Computed values

SnPb₃Te₄ in #221; DFT (LDA); K_0 50 GPa
Zr₂NbAg in #123; MACE-MPA-0 (machine-learned potential); K_0 104 GPa
Hf₂GaP in #63; DFT-PBEsol; K_0 141 GPa
Ir₂CoNi in #12; DFT-PBEsol; K_0 296 GPa
LiBeSb in #129; DFT-PBEsol; K_0 54 GPa
rock-salt SrS in Fm-3m; PET-OMAD-S (machine-learned potential); K_0 51 GPa; vs experimental value: bulk modulus 58 GPa (powder)
BaPdO3 in P6322; SG4; K_0 90 GPa
HfTi₄VN₆ in #123; PET-OMAD-S (machine-learned potential); K_0 264 GPa
ordered Ge₀.₅Sn₀.₅ in #51; DFT-r2SCAN; K_0 54 GPa
WNb₃SSe₇ in #156; rVV10; K_0 47 GPa
SrMg2As2 in C2/m; DFT-r2SCAN; K_0 53 GPa
SnGeTe in #129; DFT-PBEsol; K_0 45 GPa
Sr₂In₃Sn in #8; DFT-PBEsol; K_0 40 GPa
Ta₂NbGe₂ in #127; PET-OMAD-S (machine-learned potential); K_0 184 GPa
Hf2AlC MAX phase in P63/mmc; DFT-HSE06; K_0 144 GPa
CaLa2CuAl3Ge2 in Amm2; DFT-PBEsol; K_0 71 GPa
AgTlGeBr6 in P312; SevenNet-l3i5 (machine-learned potential); K_0 13 GPa
CaCoSn in #129; DFT-PBEsol; K_0 57 GPa
CuGaTeS in #9; DFT (LDA); K_0 74 GPa
AgInAt4 in I-4; DFT-PBEsol; K_0 9 GPa
MgTi₄SnC₂ in #187; DFT-PBEsol; K_0 120 GPa
RbInSbH in #156; SevenNet-0+D3(BJ) (machine-learned potential); K_0 16 GPa
YPdAs in #186; DFT-PBEsol; K_0 112 GPa
HgSnZn2Te4 in C2/m; PET-MAD-S 1.6 (machine-learned potential); K_0 47 GPa